DFT results

Zr6C2B (space group P-31m)
functional: optB88-vdW
heat of formation: -0.6 eV/atom

MgMnO2 (space group P4/mmm)
functional: DFT (PBEsol)
remark: not the ground state
VRH Poisson's ratio: 0.263
longitudinal wave speed c_L in a polycrystal: 6.983 km s⁻¹
v_t (polycrystal): 3.961 km s⁻¹
θ_D from the mean sound velocity: 611.3 K

In3GaN3Sb (space group Pmm2)
functional: MACE-MPA-0 (machine-learned potential)
volume per atom: 18 Å³/atom

YSc5AlN7 (space group R3m), -3% uniaxial strain along [1-100]
functional: DFT (PBEsol)
strain energy per atom: 11.74 meV/atom
uniaxial stress (+ tensile, − compressive): -11.31 GPa

Mg2Y2Ag3Au (space group I4mm, #107)
functional: PET-OMAD-S (machine-learned potential)
polycrystalline shear modulus in the Voigt-Reuss-Hill approximation: 26.42 GPa
E_VRH: 70.24 GPa
frequency of the highest optical mode at Γ in the computed cell: 224.3 cm⁻¹
mixing energy relative to MgYAu2 and MgYAg2 in the P4/mmm structure: -6.063 meV/atom
VRH Poisson's ratio: 0.329
longitudinal wave speed c_L in a polycrystal: 3.685 km s⁻¹

ScTi5 (space group P-62m, #189)
functional: OFR2
DOS near E_F (about ±0.2 eV): 0.951 states/eV per atom

In2PAs (space group R-3m, #166)
functional: TASK
m_e*: 0.07 mₑ

CdSi (space group Cmcm, #63)
functional: r2SCAN meta-GGA
volume per atom: 22 Å³/atom

MgZnO2 (space group P4/nmm, #129), (001) in-plane biaxial strain of -1%
functional: PET-OMat-S (machine-learned potential)
strain energy per atom: 1.479 meV/atom
average of the two in-plane principal stresses (tension taken as positive): -2.448 GPa

anatase TiO2 (space group I41/amd, #141)
functional: HSE06+BSE
binding energy E_bind of the lowest momentum-direct exciton: 0.326 eV
lowest bright exciton energy: 3.632 eV
index of refraction at 589 nm (excitons included): 2.559
lab value: refractive index = 2.52 (anatase); TiO2 (I41/amd): exciton binding = 0.18 eV (for the direct exciton, relative to the direct gap, at 20 K, by photoemission and ellipsometry, on an n-doped single crystal)

PtPbSe (space group Pca21, #29)
functional: r2SCAN meta-GGA
DOS near E_F (about ±0.4 eV): 0.184 states/eV per atom

low-pressure Mg3BN3, (0001) in-plane biaxial strain of -2%
functional: TASK
theoretical lowest direct band-gap energy E_dir: 3.177 eV

SrCO3 (space group Imm2, #44)
functional: rSCAN
remark: doubtful: it includes the strain energy of another functional's geometry
heat of formation: -2.4 eV/atom
lab value: SrCO3 (Pnma): formation enthalpy = -1218.4 kJ/mol (298 K)

Fe7CoN2 (space group I4/mmm, #139)
functional: r2SCAN meta-GGA
remark: doubtful: two programs disagree under PBEsol
net magnetization: 2.1 μB/atom

In6As5N (space group P31m, #157), +1% biaxial (10-10) strain at constant perpendicular cell length
functional: CHGNet 0.3.0+D3(BJ) (machine-learned potential)
remark: without LO-TO splitting
top zone-centre optical mode: 331 cm⁻¹

Tl2HSeBr (space group P21/m, #11), (001) in-plane biaxial strain of +1.2%
functional: r2SCAN meta-GGA
unit-cell parameter a: 6.675 Å
b lattice parameter: 4.892 Å
unit-cell parameter c: 9.313 Å
crystallographic density D_x: 6.580 g cm⁻³
⟨d_NN⟩: 2.459 Å
shortest Br–X distance (X in the first shell): 3.135 Å